First-principles data

Compound  Symmetry  Case  Method  Result  lab value
MgCuIn  F-43m  -  DFT-PBEsol  min. optical phonon freq. at Γ (imag. as negative) 154.4 cm-1; λe-ph 0.287; electron MFP at 300 K 20.01 nm  -
calcia  P6₃/mmc  -0.75% biaxial strain in the (0001) plane  DFT-PBEsol  min. optical phonon freq. at Γ (imag. as negative) 185.7 cm-1; direction-averaged optical dielectric constant 3.940; n∞ (orientational average) 1.985; birefringence (ne − no) 0.057  unstrained CaO (Fm-3m): electronic permittivity = 3.27, refractive index = 1.837 (single crystal, at 589 nm, 298 K)
zinc-blende CdTe  F-43m  +3% uniaxial strain along [001]  DFT-r2SCAN  min. optical phonon freq. at Γ (imag. as negative) 134.2 cm-1; orientation-averaged phonon thermal conductivity at 300 K 6.719 W m-1 K-1; basal-plane (⊥ c) lattice thermal conductivity at T = 300 K 6.591 W m-1 K-1; κph ∥ c at 300 K 6.976 W m-1 K-1; Tr(κL)/3 at 300 K with zero isotopic mass variance 6.867 W m-1 K-1  unstrained CdTe (F-43m): thermal conductivity = 7.5 W/(m K) (300 K), thermal conductivity = 6.2 W/(m K); unstrained CdTe (zincblende, F-43m): thermal conductivity = 0.0628 W/(cm K), or 6.28 W/(m K) (approximate)
D03 AlCu₃  -  -1.5% uniaxial strain along [111]  EAM (force field)  min. optical phonon freq. at Γ (imag. as negative) 215.5 cm-1  -